{"formula": "Zn3HgSe4 (zinc mercury selenide)", "sg": "Pmm2", "xc": "r2SCAN", "harmonic average of the effective mass of holes over crystal directions [m0]": 0.241}
{"formula": "Na2Ag2GeSn", "sg": "P-6m2", "xc": "HSE06", "formation energy [eV/atom]": -0.01}
{"formula": "MnRuGe (manganese ruthenium germanide)", "sg": "P63/mmc", "case": "keeping the MnCoGe lattice", "xc": "r2SCAN", "magnetic moment per atom [μ_B/atom]": 1.19}
{"formula": "YCo2As2", "sg": "I4/mmm", "xc": "PBEsol+DMFT", "max. long-lived d moment (PM state) [μB]": 0.425, "maximum instantaneous local moment of a d shell [μB]": 1.397, "m*/m_band": 1.782}
{"formula": "V2W2Mo3 intermetallic", "sg": "C2/m", "xc": "AM05", "remark": "doubtful: it includes the strain energy of another functional's geometry", "formation energy [eV/atom]": -0.10}
{"formula": "2H-WSe2", "xc": "GFN1-xTB (tight binding)", "electron effective mass m* [m0]": 0.56}
{"formula": "rhombohedral As", "case": "uniaxial strain ∥ [1-100]: -2%", "xc": "rVV10", "strain-induced change in total energy [meV atom⁻¹]": 2.250, "uniaxial normal stress (compression negative) [GPa]": -1.488}
{"formula": "NbMnCoPt intermetallic", "sg": "Pmmm", "xc": "PET-OMat-S (machine-learned potential)", "lowest Γ-point phonon frequency excluding acoustic modes (imaginary reported as negative) [1/cm]": 119.4}
{"formula": "C24H10F24N10Rh2", "sg": "P-1", "case": "at 0.5 gigapascals", "xc": "rVV10", "a [Å]": 9.195, "c [Å]": 10.45, "ρ [g/cm3]": 2.249, "⟨d_NN⟩ [Å]": 1.308, "shortest N nearest-neighbour distance [Å]": 1.156, "maximum distance from N to its first-shell neighbors [Å]": 1.358, "measured": "C24H10F24N10Rh2 (P-1): a = 9.359, b = 9.434, c = 10.913 Å (100 K, X-ray diffraction, on the paper's own axes)"}
{"formula": "MgIn2CdCl6 (magnesium indium cadmium chloride)", "sg": "R3", "xc": "HSE06", "calculated E_g^dir [eV]": 4.244}
{"formula": "La2PdAs2 (lanthanum palladium arsenide)", "sg": "P63/mmc", "case": "at 1 gigapascals", "xc": "HSE06", "mean density of states in a window of roughly ±0.2 eV centred on E_F [states/eV per atom]": 0.114}
{"formula": "Sc4Pd3In intermetallic", "sg": "R-3m", "xc": "r2SCAN", "mean density of states in a window of roughly ±0.2 eV centred on E_F [states/eV per atom]": 0.552, "Voigt–Reuss–Hill shear modulus [GPa]": 37.07, "Hill-averaged Young's modulus [GPa]": 99.68, "elastic stiffness constant C11 [GPa]": 158.0, "elastic stiffness constant C12 [GPa]": 89.27, "elastic stiffness constant C13 [GPa]": 73.87}
{"formula": "MnFe intermetallic", "sg": "P-6m2", "case": "ordered, space group P-6m2, 64% unlike pairs", "xc": "HSE06", "remark": "doubtful: it includes the strain energy of another functional's geometry", "configurational energy (P-3m1 ordering taken as zero) [meV atom⁻¹]": -1792}
{"formula": "YSe2", "sg": "Immm", "xc": "WC", "calculated E_g^dir [eV]": 0.707}
{"formula": "Sc3Cu2Cd intermetallic", "sg": "P4/mmm", "xc": "r2SCAN", "B_0 [GPa]": 86}
{"formula": "Sc4TiAsTe2", "sg": "P2/m", "xc": "PET-OMat-S (machine-learned potential)", "remark": "not the ground state", "volume [Å³ per atom]": 24.0}